[MS2] skutterudite LaP12Ru4: volume per atom = 15.4 Å³/atom
[vdW-DF2] monoclinic samarium(III) oxide: volume per atom = 16.1 Å³/atom [observed: volume = 14.97 Å³/atom (diffraction)]
[DFT (PBEsol)] tetragonal dimercury difluoride (space group No. 139): theoretical smallest valence-to-conduction band separation at the same k-point = 2.63 eV
[revPBE] cubic boron antimonide: length of lattice vector a = 5.300 Å